formula & symmetry & case & theory & result & expt. \\
\hline
hexagonal Sb2Te & P-3m1 & +0.75% (10-10) biaxial strain & r²SCAN+D4 & density of states within about 0.2 eV of the Fermi level 0.068 states/eV per atom & - \\
cubic antiperovskite La3AlN & - & - & r²SCAN-L & density of states within about 0.2 eV of the Fermi level 0.503 states/eV per atom & - \\
RaCd2Sb2 & P-3m1 & - & WC & density of states within about 0.2 eV of the Fermi level 0.056 states/eV per atom & - \\
L10 CoPd & - & - & r²SCAN+rVV10 & density of states within about 0.2 eV of the Fermi level 0.784 states/eV per atom; mean Fermi velocity 4.262 10⁵ m/s; spin polarisation near the Fermi level -64.81 %; largest spin moment on one atom 2.121 μB & CoPd (alloy, Fm-3m): ordered moment = 2 μB (for Co, neutron diffuse scattering) \\
SrAg2Zn & R3m & - & AM05 & density of states within about 0.2 eV of the Fermi level 0.426 states/eV per atom; mean Fermi velocity 7.674 10⁵ m/s & - \\
GaAs & P6_3/mmc & - & DFT (r2SCAN) & density of states within about 0.2 eV of the Fermi level 0.387 states/eV per atom; mean Fermi velocity 8.337 10⁵ m/s; energy relative to the zinc blende structure 454.8 meV/atom & - \\
Nb6PtSn & Pm-3 & - & r²SCAN+SOC & density of states within about 0.2 eV of the Fermi level 1.350 states/eV per atom & - \\
TaVGa & Imma & +1% (100) biaxial strain & hybrid DFT (HSE06) & density of states within about 0.2 eV of the Fermi level 0.493 states/eV per atom; energy relative to the unstrained cell 3.687 meV/atom; mean in-plane stress, positive in tension 3.742 GPa & - \\
rock-salt TaC & Fm-3m & - & hybrid DFT (HSE06) & density of states within about 0.2 eV of the Fermi level 0.257 states/eV per atom; mean Fermi velocity 11.69 10⁵ m/s & - \\
PdPtTe2 & Pmmm & - & DFT (LDA) & density of states within about 0.2 eV of the Fermi level 0.186 states/eV per atom; mean Fermi velocity 4.927 10⁵ m/s & - \\
Zr3CN2 & Cm & - & SOGGA11 & density of states within about 0.2 eV of the Fermi level 0.465 states/eV per atom & - \\
LaRu2Si2N & I4/mmm & uniaxial strain ε = -3% along [110] & r²SCAN+SOC & density of states within about 0.2 eV of the Fermi level 0.291 states/eV per atom; energy relative to the unstrained cell 9.343 meV/atom; uniaxial stress, positive in tension -6.467 GPa & - \\